DFT results

* Ba₂YNbO₆ [Fm3̄m, No. 225], +1.5% strain applied along the [111] axis: HSE06@PBE theoretical band gap 4.77 eV; vs expt.: unstrained Ba2YNbO6 (Fm-3m): band gap = 3.8 eV (powder, diffuse reflectance)
* Sn₃S₄Se₂, 2D slab, lattice fixed to that of Mo₃S₄Se₂: DFT-PBEsol theoretical band gap 0.00 eV
* NaFeO₂ [C2/m, No. 12], (100) plane strained biaxially by -0.5%: SCAN theoretical band gap 0.91 eV
* VFe₃N [Pm3̄m, No. 221]: DFT (LDA) (remark: doubtful) theoretical band gap 0.00 eV
* ordered W₀.₂₅Mo₀.₇₅Te₂ [Imm2, No. 44], under 3 GPa pressure: HSEsol theoretical band gap 0.98 eV
* cubic SrTiO₃: GLLB-SC theoretical band gap 3.93 eV; vs expt.: band gap = 3.24 eV (powder, diffuse reflectance)
* GeSe, 2D slab, lattice fixed to that of GeS: DFT-PBE theoretical band gap 0.51 eV
* ordered W₀.₇₅Mo₀.₂₅O₃ [Pmm2, No. 25], -1.5% strain applied along the [010] axis: DFT-HSE06 theoretical band gap 1.46 eV
* perovskite KZnF₃, under uniaxial strain of +2% in the [001] direction, other dimensions fixed: GW (G0W0@PBE) theoretical band gap 7.13 eV
* InGa3Se3S [P3m1]: HSE06@PBE theoretical band gap 1.40 eV
* Ba₃Zr₂O₇ [I4/mmm, No. 139]: DFT (LDA) theoretical band gap 3.09 eV
* GeTi₃O₈ [C222, No. 21], lattice fixed to that of HfTi₃O₈: DFT-HSE06 theoretical band gap 3.92 eV
* ordered Cd₀.₂₅Zn₀.₇₅O [Cm, No. 8], under uniaxial strain of +2% in the [100] direction, other dimensions fixed: RPBE theoretical band gap 0.38 eV; vs expt.: Cd0.25Zn0.75O (alloy, P63mc): band gap = 2.46 eV (film, near-band-edge luminescence)
* InGaN2 [P3m1]: DFT (LDA) theoretical band gap 0.22 eV; vs expt.: In0.5Ga0.5N (alloy, wurtzite, P63mc): band gap = 1.75 eV (film, 295 K, optical absorption)
* CsNaClI [R3m]: HSE06@PBE theoretical band gap 4.42 eV
* SnSO₄, 2D slab: HSE06@PBE theoretical band gap 5.52 eV